First-principles data

## CsRbTiF6 (space group P3m1), (11-20) surface, 9.1 Å film
HSE06 results
electron affinity χ: 3.0 eV

## zinc-blende GaAs (space group F-43m), (110) surface, 6.0 Å film
RPBE results
electron affinity χ: 4.6 eV
expt.: electron affinity 4.07 eV (single crystal, (110) face, photoelectric threshold minus gap)

## zabuyelite (lithium carbonate), (001) slab, 11.2 Å thick film
PBE0@PBE results
electron affinity χ: 0.4 eV

## 2H delafossite GaCuO2, (10-10) slab, 13.1 Å thick film
HSE06+D3(BJ) results
electron affinity χ: 3.9 eV

## ordered AlP0.5As0.5 (space group R3m), (11-20) slab, 7.9 Å thick film
r2SCAN results
electron affinity χ: 4.3 eV

## zincblende magnesium selenide, (110) slab, 8.4 Å thick film
PBE+D3(BJ)+SOC results
electron affinity χ: 3.5 eV

## chromium(II) iodide (space group Cmc2_1), isolated sheet, N = 2 layers
r²SCAN+rVV10 results
electron affinity χ: 4.4 eV

## alpha-mercuric iodide, isolated sheet, N = 3 layers
r²SCAN+D4 results
electron affinity χ: 4.6 eV

## MgHg3ZnTe5 (space group Imm2), (100) slab, 9.1 Å thick film
PBEsol results
electron affinity χ: 4.1 eV

## 3R-tungsten disulfide (space group R3m), isolated sheet, number of layers: 1
HSE06@PBE results
electron affinity χ: 3.5 eV

## NaInS2 (space group R-3m), (11-20) slab, 5.7 Å thick film
PBEsol results
electron affinity χ: 3.5 eV

## MgFeF4, slab cut parallel to the (100) plane, thickness ≈ 10 Å, indexed as {110} in the underlying tetragonal cell
r2SCAN results
electron affinity χ: 5.0 eV

## Tl2ZnGeSe4 (space group I-42m), (100) slab, 11.9 Å thick film
HSE06@PBE results
electron affinity χ: 4.8 eV

## indium monoselenide (space group R3m), isolated sheet, N = 2 layers
HSE06@PBE results
electron affinity χ: 4.3 eV
expt.: InSe (layered, R3m): electron affinity 4.45 eV (few layers)

## beta-gallium nitride, (110) slab, 9.7 Å thick film
r2SCAN results
electron affinity χ: 4.2 eV
expt.: GaN (P63mc): electron affinity 4 eV

## BiTeCl (space group P63mc), sheet, 2 layers
r²SCAN+D3(BJ) results
remark: doubtful
electron affinity χ: 5.8 eV